Simulation summary

Within PW91, cubic CaRuO3 (Pm-3m) (remark: not the ground state) is found to have a calculated band gap of 0.00 eV. Experimentally, CaRuO3 (Pnma) has a band gap of 0 eV (a metal, no gap).

wurtzite InN was studied in PBE, where its elastic stiffness constant C44 equals 47.04 GPa, its Voigt-Reuss-Hill Poisson ratio ν_VRH equals 0.309, its empirical Vickers hardness estimate equals 8.032 GPa, its longitudinal acoustic velocity (polycrystalline average) equals 5.377 km/s, its speed of sound (shear waves, polycrystal) equals 2.829 km/s and its Debye characteristic temperature from elastic data equals 373.0 K. In experiments on InN (P63mc), the Vickers hardness is 11.2 GPa and the Debye temperature is 660 K (calorimetric, fit over narrow temperature range, heat capacity Debye fit). In experiments on InN (P63mc), the C44 is 55 GPa (film, grazing-incidence inelastic x-ray scattering).

MoZrC2 (#123) (+1.5% (001) biaxial strain) was studied in LDA, where its calculated band gap equals 0.00 eV.

spinel Rh2MgO4 was studied in r2SCAN, where its arithmetic mean of the Voigt and Reuss shear moduli equals 57.53 GPa, its Young's modulus (Voigt–Reuss–Hill average) equals 156.6 GPa, its elastic stiffness constant C11 equals 246.7 GPa, its elastic stiffness constant C12 equals 159.0 GPa and its elastic stiffness constant C44 equals 68.99 GPa.